Calculated properties

| crystal | space group | expt. | theory | volume [Å³ per atom] |
|---|---|---|---|---|
| tetragonal MoSiN2 | I-42d | - | r²SCANh | 11.0 |
| rhombohedral NbTe2 | R-3m | NbTe2 (C2/m): volume 26.20 Å³/atom (diffraction) | r²SCAN+rVV10 | 27.3 |
| orthorhombic V2O5 | Pnma | V2O5 (Pmmn): volume 12.91 Å³/atom (diffraction) | r²SCAN+rVV10 | 12.4 |
| orthorhombic Na4Mn2O5 | Fddd | volume 12.05 Å³/atom (diffraction) | DFT-r2SCAN | 11.8 |
| triclinic Mn2TiO6 | P1 | - | r²SCAN+rVV10 | 10.0 |
| trigonal Na2SO3 | P-3 | volume 13.10 Å³/atom (diffraction) | DFT-HSE06 | 13.3 |
| orthorhombic SrNi3O6 | Cmcm | - | DFT-r2SCAN | 12.2 |
| La2TiN3H | Immm | - | DFT-r2SCAN | 13.7 |
| triclinic Al2V3Mo7O18 | P1 | - | DFT-r2SCAN | 10.3 |
| tetragonal Fr5Pb2F9 | I4/mmm | - | DFT-r2SCAN | 26.4 |
| orthorhombic K3PdP2I | Cmcm | - | r²SCAN+rVV10 | 29.9 |
| cubic Sr2AlOsO6 | Fm-3m | - | DFT-r2SCAN | 11.5 |